{"formula": "tetragonal Fe5SiB2", "sg": "I4/mcm", "case": "u: 6.6, j: 1.05, double counting: fixed, kelvin: 600", "xc": "r²SCAN+DMFT at 600 K with U = 6.6 eV, J = 1.05 eV and a fixed double counting, paramagnetic", "paramagnet's gap by DMFT [eV]": 0.0, "paramagnet's largest lasting local moment along one axis by DMFT [μB]": 1.18, "largest instantaneous local moment along one axis by DMFT [μB]": 2.11, "experiment": "Fe5SiB2 (I4/mcm): band gap = 0 eV (metallic, no gap)"}
{"formula": "cubic FeGa4", "sg": "Im-3m", "case": "double counting: fixed, kelvin: 600", "xc": "r²SCAN+DMFT at 600 K with a fixed double counting, paramagnetic", "paramagnet's gap by DMFT [eV]": 0.0, "mass enhancement by DMFT": 1.23}
{"formula": "tetragonal vanadium antimonate (VSbO4)", "sg": "I41md", "case": "double counting: following, kelvin: 600", "xc": "r²SCAN+DMFT at 600 K, paramagnetic", "paramagnet's gap by DMFT [eV]": 1.2, "paramagnet's largest lasting local moment along one axis by DMFT [μB]": 1.94, "largest instantaneous local moment along one axis by DMFT [μB]": 2.14}